Calculated properties

Mg2Si in Fm-3m, -2.4% biaxial strain in the (001) plane by DFT (PBEsol) -> volume 20.3 Å³ per atom [experiment: unstrained Mg2Si (Fm-3m): volume 21.34 Å³/atom (diffraction)]
tetragonal ZnCa$_{2}$N$_{2}$ in I4/mmm by r2SCAN meta-GGA -> lattice constant a 3.578 Å, lattice constant c 12.56 Å, density 3.586 g/cm³, mean distance to the nearest neighbour 2.059 Å [experiment: a = 3.583, c = 12.658 Å (powder X-ray diffraction)]
fcc aluminum by r2SCAN meta-GGA -> volume 15.9 Å³ per atom [experiment: volume 16.41 Å³/atom (diffraction)]
B1 barium sulfide, -1.5% biaxial strain parallel to (111) by r2SCAN meta-GGA -> lattice constant a 6.388 Å, density 4.319 g/cm³, mean distance to the nearest neighbour 3.194 Å, shortest distance from S to its first shell of neighbours 3.194 Å, longest distance from S to its first shell of neighbours 3.194 Å, strain normal to the (111) plane 1.347 % [experiment: unstrained BaS (Fm-3m): density 4.25 g/cm³; unstrained BaS (rock salt, Fm-3m): a = 6.39 Å]
hexagonal lutetium in P6$_{3}$/mmc by DFT (PBE) -> volume 29.1 Å³ per atom [experiment: volume 29.69 Å³/atom (diffraction)]
cubic sodium sulphide, 3 GPa by GW (G0W0@PBE) -> calculated band gap 4.60 eV
In2GaN3 in P-3m1, +3% biaxial strain in the (0001) plane by DFT (PBEsol) (remark: without LO-TO splitting) -> top optical phonon 518 cm⁻¹
cubic ordered LiI$_{0.875}$Cl$_{0.125}$ in Fm$\bar{3}$m by r2SCAN meta-GGA -> density 3.943 g/cm³, mean distance to the nearest neighbour 2.909 Å, lattice constant a 11.82 Å, mean distance from Cl to its 6 nearest neighbours 2.835 Å, mean distance from I to its 6 nearest neighbours 2.972 Å